Simulation summary

[DFT (r2SCAN)] Cu3Ga in Pm-3m: density of states within about 0.2 eV of the Fermi level = 0.277 states/eV per atom, mean Fermi velocity = 11.32 10⁵ m/s
[DFT-LDA] PdAu7 in Fm-3m: density of states within about 0.2 eV of the Fermi level = 0.313 states/eV per atom
[DFT (PBEsol)] TaMo in Amm2: density of states within about 0.2 eV of the Fermi level = 0.745 states/eV per atom
[DFT-LDA] Ti₃C₂N in P3̄m1, #164: density of states within about 0.2 eV of the Fermi level = 0.237 states/eV per atom
[DFT (PBEsol)] CoIn4 in Pm-3m: density of states within about 0.2 eV of the Fermi level = 0.451 states/eV per atom, shear modulus (Hill average) = 23.31 GPa, Young's modulus (Hill average) = 62.41 GPa, elastic constant C11 = 152.2 GPa, elastic constant C12 = 20.74 GPa, elastic constant C44 = 9.59 GPa
[optB88-vdW] VPd₇ in I4/mmm, #139, under uniaxial strain of +2% in the [110] direction, other dimensions fixed: density of states within about 0.2 eV of the Fermi level = 1.013 states/eV per atom
[mBEEF] CdRh2Zn in Fm-3m: density of states within about 0.2 eV of the Fermi level = 0.598 states/eV per atom
[PBEsol+U+D3(BJ)-ATM] CaPr2S3 in P-3m1: density of states within about 0.2 eV of the Fermi level = 0.457 states/eV per atom, spin polarisation near the Fermi level = 67.23 %, largest spin moment on one atom = 2.565 μB
[r2SCAN+SOC] TiAl3-type TaPd₃: density of states within about 0.2 eV of the Fermi level = 0.336 states/eV per atom, mean Fermi velocity = 5.538 10⁵ m/s
[HISS+SOC] InGaTe in P3m1, #156, under uniaxial strain of +2% in the [0001] direction, other dimensions fixed: density of states within about 0.2 eV of the Fermi level = 0.239 states/eV per atom, mean Fermi velocity = 8.360 10⁵ m/s, energy relative to the unstrained cell = 1.415 meV/atom, uniaxial stress, positive in tension = 0.794 GPa
[DFT (PBEsol)] Na₂CuAsTe₄ in I4̄2m, #121: density of states within about 0.2 eV of the Fermi level = 0.684 states/eV per atom
[DFT-LDA] Ag₂Ga₂S₃Te in P3m1, #156: density of states within about 0.2 eV of the Fermi level = 0.253 states/eV per atom
[EV93] TaPt2Cu in Pmmm: density of states within about 0.2 eV of the Fermi level = 0.462 states/eV per atom, mean Fermi velocity = 5.928 10⁵ m/s
[rev-vdW-DF2] ScGeS in P4/nmm, #129: density of states within about 0.2 eV of the Fermi level = 0.337 states/eV per atom
[MS2] rock salt TaO, in the TaC lattice: density of states within about 0.2 eV of the Fermi level = 0.625 states/eV per atom, mean Fermi velocity = 8.242 10⁵ m/s
[MS2] Ti₂Pt in I4/mmm, #139: density of states within about 0.2 eV of the Fermi level = 0.555 states/eV per atom, mean Fermi velocity = 5.113 10⁵ m/s
[DFT (r2SCAN)] Hf4InSnN2 in P-6m2: density of states within about 0.2 eV of the Fermi level = 0.374 states/eV per atom
[DFT (r2SCAN)] In₂C in P6₃/mmc, #194: density of states within about 0.2 eV of the Fermi level = 0.059 states/eV per atom
[GAM] TiNbRh4Al2 in Pmm2 (remark: doubtful: the average over energy may be far from the value at the Fermi level itself, and can even change the other way): density of states within about 0.2 eV of the Fermi level = 0.741 states/eV per atom
[DFT (PBEsol)] Ta₂WC₂Si in I4mm, #107: density of states within about 0.2 eV of the Fermi level = 0.426 states/eV per atom, shear modulus (Hill average) = 127.8 GPa, Young's modulus (Hill average) = 325.1 GPa, elastic constant C11 = 438.7 GPa, elastic constant C12 = 217.0 GPa, elastic constant C13 = 115.2 GPa
[AM05] TaRuNiCu in Pmmm, #47: density of states within about 0.2 eV of the Fermi level = 0.240 states/eV per atom
[optB88-vdW] corundum V₂O₃ in R3̄c, #167, (112̄0)-plane biaxial strain: -1%: density of states within about 0.2 eV of the Fermi level = 0.309 states/eV per atom, spin polarisation near the Fermi level = 37.20 %, largest spin moment on one atom = 1.017 μB [measured: unstrained V2O3 (R-3c): ordered moment = 1.2 μB (for V)]
[BLYP] LaNi₃ZnAl in P2/m, #10: density of states within about 0.2 eV of the Fermi level = 0.762 states/eV per atom
[DFT-LDA] LiPtAl₂ in Fm3̄m, #225: density of states within about 0.2 eV of the Fermi level = 0.236 states/eV per atom, mean Fermi velocity = 10.07 10⁵ m/s
[DFT (r2SCAN)] FeAl in Imma, #74, (001)-plane biaxial strain: +3%: density of states within about 0.2 eV of the Fermi level = 0.531 states/eV per atom, mean Fermi velocity = 4.110 10⁵ m/s, spin polarisation near the Fermi level = -52.96 %, largest spin moment on one atom = 2.509 μB, energy relative to the unstrained cell = 19.05 meV/atom, mean in-plane stress, positive in tension = 7.524 GPa [measured: unstrained FeAl (Pm-3m): ordered moment = 0 μB (for Fe)]
[WC] MoIr in Amm2, #38: density of states within about 0.2 eV of the Fermi level = 0.756 states/eV per atom
[DFT-LDA] Ga₃AlN₃Sb in Cm, #8, in the In₃AlN₃Sb lattice: density of states within about 0.2 eV of the Fermi level = 0.096 states/eV per atom
[optPBE-vdW] RhNiCu₂ in Pmm2, #25: density of states within about 0.2 eV of the Fermi level = 1.169 states/eV per atom, mean Fermi velocity = 2.302 10⁵ m/s, spin polarisation near the Fermi level = -29.77 %, largest spin moment on one atom = 0.525 μB
[r2SCAN+D3(BJ)-ATM+SOC] La2Pd2GeAs in P-6m2, at 4 GPa: density of states within about 0.2 eV of the Fermi level = 0.559 states/eV per atom
[r2SCAN-L] BaPdGe₃ in I4mm, #107: density of states within about 0.2 eV of the Fermi level = 0.415 states/eV per atom
[AM05] Ti₃S₃Se₂Te in R3, #146, +2.4% axial strain in the [0001] direction: density of states within about 0.2 eV of the Fermi level = 0.346 states/eV per atom
[DFT (r2SCAN)] Mo₂Co in I4/mcm, #140: density of states within about 0.2 eV of the Fermi level = 1.020 states/eV per atom, Drude plasma energy (mean over directions) = 4.020 eV, Drude plasma energy (in the basal plane) = 3.827 eV, Drude plasma energy (along c) = 4.380 eV, resistivity times mean free path, ρλ (mean over directions) = 9.191 10⁻¹⁶ Ω m², resistivity times mean free path, ρλ (in the basal plane) = 10.07 10⁻¹⁶ Ω m²